According to DFT-PBE, Ba$_3$O$_9$SnTi$_2$ (Cmmm) has a volume of 13.6 Å³ per atom.
According to PET-MAD-S 1.6 (machine-learned potential), AlGaN$_2$ (P3m1) (+0.5% equibiaxial strain in (0001)) has a volume of 11.0 Å³ per atom.
At the Stillinger-Weber (force field) level, Cd7Se2Te5 (R3m) shows a volume of 32.1 Å³ per atom.
At the DFT (LDA) level, BrGa$_2$P (P$\bar{6}$m2) shows a volume of 27.6 Å³ per atom.
According to revPBE+D3(BJ), Ba2PCl (R-3m) (-1.6% uniaxial strain along [11-20]) has a volume of 34.7 Å³ per atom. When unstrained Ba2PCl (R-3m) is measured, the volume is 35.15 Å³/atom (diffraction).
According to DFT-PBEsol, Si$_7$Sn (P$\bar{4}$3m) has a volume of 21.6 Å³ per atom.
According to DFT-PBE, Ti5Nb2C3N4 (R3m) (at 8 GPa) has a volume of 9.9 Å³ per atom.
At the DFT-PBEsol level, ReO3-type O$_3$W (+2% equibiaxial strain in (110)) shows a volume of 14.1 Å³ per atom. When unstrained O3W (P21/c) is measured, the volume is 13.22 Å³/atom (diffraction).
According to DFT (LDA), FH$_4$N Ih has a volume of 9.6 Å³ per atom. Experiment gives it a volume of 10.17 Å³/atom (diffraction).
At the SevenNet-l3i5 (machine-learned potential) level, CoGe$_2$ (Cmce) shows a volume of 14.7 Å³ per atom.
At the DFT-PBEsol level, CInZr$_2$ MAX phase (P6$_3$/mmc) shows a volume of 17.9 Å³ per atom.
According to DFT-PBE, NbCr2Ta3C6 (P3) has a volume of 11.3 Å³ per atom.
At the DFT-PBEsol level, Sr2CaGa3Sn3H3 (R3) shows a volume of 20.7 Å³ per atom.
According to PET-MAD-S 1.6 (machine-learned potential), CdF$_4$Mg (Cmmm) (+1% equibiaxial strain in (001)) has a volume of 13.2 Å³ per atom.
At the MACE-MPA-0+D3(BJ) (machine-learned potential) level, BaHfO$_6$SrZr (P2/m) (P = 6 GPa) shows a volume of 14.0 Å³ per atom.
According to DFT (LDA), C$_3$Hf$_2$Ta (P$\bar{3}$m1) has a volume of 11.5 Å³ per atom.
According to PET-OMat-S (machine-learned potential), Nb$_2$Si$_4$TiZr (Pmm2) (P = 10 GPa) (remark: doubtful: this method may have relaxed the cell to another structure than the given one) has a volume of 15.3 Å³ per atom.
At the MACE-MPA-0 (machine-learned potential) level, Al$_2$CuNi (P4/mmm) (-3% equibiaxial strain in (110)) shows a volume of 12.0 Å³ per atom.
According to SevenNet-0+D3(BJ) (machine-learned potential), HfO$_6$Sr$_2$Zr (Pmm2) has a volume of 14.3 Å³ per atom.
According to PBE+U, Co2Te2O9 (Fdd2) has a volume of 11.8 Å³ per atom.
According to DFT-PBE, YMg3Si2 (P6/mmm) (at 1 GPa) has a volume of 20.4 Å³ per atom.
At the r2SCAN+D3(BJ) level, SSe$_3$SnZr (P3m1) (-1.2% equibiaxial strain in (0001)) shows a volume of 24.8 Å³ per atom.
At the DFT-PBEsol level, FeB2N3 (R32) (spins alternating (10-10) planes) shows a volume of 8.7 Å³ per atom.
At the DFT-PBE level, Mg3Zn2Se5 (I4/mmm) (at 20 GPa) shows a volume of 16.6 Å³ per atom.